CsCl-type LaHg in Pm-3m by r2SCAN meta-GGA -> incompressibility 55 GPa
TiPtNi in Imm2 by PET-OMat-S (machine-learned potential) -> incompressibility 188 GPa
titanium dibromide in Fm-3m by r2SCAN meta-GGA -> incompressibility 48 GPa
KLiBi2O6 in R3 by MACE-MPA-0 (machine-learned potential) -> incompressibility 63 GPa
gamma titanium aluminide by DFT (PBE) -> incompressibility 114 GPa [measured: TiAl (γ, P4/mmm): bulk modulus 111 GPa]
YSc2InN4 in P4/mmm by DFT (PBE) -> incompressibility 173 GPa
Ru2Ni in P-3m1 by MACE-MPA-0 (machine-learned potential) -> incompressibility 246 GPa
AgTlSe2 in R3m by PET-OMat-S (machine-learned potential) -> incompressibility 39 GPa
RuCo2Ni in P4/mmm by PET-OMat-S (machine-learned potential) (remark: not the ground state) -> incompressibility 174 GPa
Ga4AlP2Sb3 in R3m by PET-OMat-S (machine-learned potential) -> incompressibility 53 GPa
TiCu in P3m1 by EAM (force field) -> incompressibility 106 GPa
zinc-blende beryllium sulfide by DFT (PBE) -> incompressibility 93 GPa [measured: bulk modulus 105 GPa]
MgLu2Al in Fm-3m by DFT (PBEsol) -> incompressibility 63 GPa
TaMoB4 in P-6m2 by PET-OMat-S (machine-learned potential) -> incompressibility 287 GPa
SnSi5 in I-4m2, on the lattice of GeSi5 by DFT (PBEsol) -> incompressibility 113 GPa
CrMoC2 in P4/mmm by PET-OMat-S (machine-learned potential) -> incompressibility 247 GPa
MnZn5O6 in Cm by rigid-ion Morse (force field) (remark: not the ground state) -> incompressibility 137 GPa
Zr5Bi3As in P63/mcm by MACE-MPA-0 (machine-learned potential) -> incompressibility 110 GPa
Ga3PAs2 in Imm2, lattice parameters set to In3PAs2 values by PET-OMAD-S (machine-learned potential) -> incompressibility 21 GPa
Ca2ZrSnO6 in Pmm2 by rigid-ion Morse (force field) -> incompressibility 150 GPa
palladium diarsenide in Pa-3 by r2SCAN meta-GGA -> incompressibility 124 GPa
Ge4SnC3 in P3m1 by GFN1-xTB (tight binding) -> incompressibility 107 GPa
ScCu2InO4 in P-3m1 by DFT (PBE) -> incompressibility 127 GPa
Li2IrWO6 in R-3 by PET-OMat-S (machine-learned potential) -> incompressibility 153 GPa
Cd2Zn6S5Se3 in P3m1 by Stillinger-Weber (force field) -> incompressibility 79 GPa
Zr2NS in P4/mmm by SevenNet-0 (machine-learned potential) -> incompressibility 191 GPa
copper by GFN1-xTB (tight binding) -> incompressibility 72 GPa [measured: bulk modulus 137.1 GPa (300 K, ultrasonic pulse-echo)]
Cd2AsI in P3m1 by PET-OMAD-S+D3(BJ) (machine-learned potential) -> incompressibility 33 GPa
WTaC2 in P4/mmm by DFT (PBE) -> incompressibility 345 GPa
Al3PSb2 in Imm2, lattice parameters set to Ga3PSb2 values by PET-OMat-S (machine-learned potential) -> incompressibility 58 GPa
Y3AlP4 in Pm-3m by PET-MAD-S 1.6 (machine-learned potential) -> incompressibility 80 GPa
Lu3ZrN4 in Pm-3m by PET-OMAD-S (machine-learned potential) -> incompressibility 216 GPa